Lattice constant a: calculated and measured

WV2O6 (P42/mnm). Calculations give 4.621 Å with DFT-r2SCAN, 4.63 Å with DFT-PBEsol and 4.69 Å with PBE+U. In the lab it is 4.629 Å (trirutile, X-ray powder diffraction), 4.621 Å (diffraction) and 4.621 Å (diffraction).

B2 TlBr. Calculations give 3.908 Å with DFT-PBEsol, 3.996 Å with DFT-r2SCAN and 4.034 Å with DFT-HSE06. In the lab it is 3.97 Å (cubic).

TlPdF3 (Pm-3m). Calculations give 4.273 Å with DFT-r2SCAN. Measurements give 4.301 Å.

c-Zr3N4. Calculations give 6.782 Å with DFT-PBE, 6.742 Å with PBE0 and 6.776 Å with DFT-r2SCAN. Experiment gives 6.74 Å (cubic (c-Zr3N4)).

hexagonal V5Si3. Calculations give 7.054 Å with DFT-PBEsol, 7.086 Å with DFT-r2SCAN and 7.116 Å with DFT-PBE. In the lab it is 7.135 Å (hexagonal, Mn5Si3 type, phase marked (C) in the table).

ThNBr (P4/nmm). Calculations give 4.072 Å with DFT-r2SCAN and 4.066 Å with DFT-PBEsol. In the lab it is 4.11 Å (PbFCl type).

ThCr2Si2-type BaCu2S2. Calculations give 3.888 Å with DFT-r2SCAN and 3.84 Å with DFT-PBEsol. In the lab it is 3.91 Å.

YRh5 (P6/mmm). Calculations give 5.148 Å with DFT-PBEsol. Measurements give 5.141 Å.

Fe8N (I4/mmm). Calculations give 5.571 Å with DFT-PBEsol. Experiment gives 5.72 Å (α″, body-centred tetragonal).

UCu4Al8 (I4/mmm). Calculations give 8.742 Å with DFT-PBEsol. Experiment gives 8.763 Å (CeMn4Al8 type).

Sr3Sc2Ag2O5Se2 (I4/mmm). Calculations give 4.134 Å with DFT-r2SCAN. Measurements give 4.134 Å (powder XRD).

GdCd3 (P63/mmc). Calculations give 6.559 Å with DFT-PBEsol. Measurements give 6.623 Å (powder X-ray diffraction).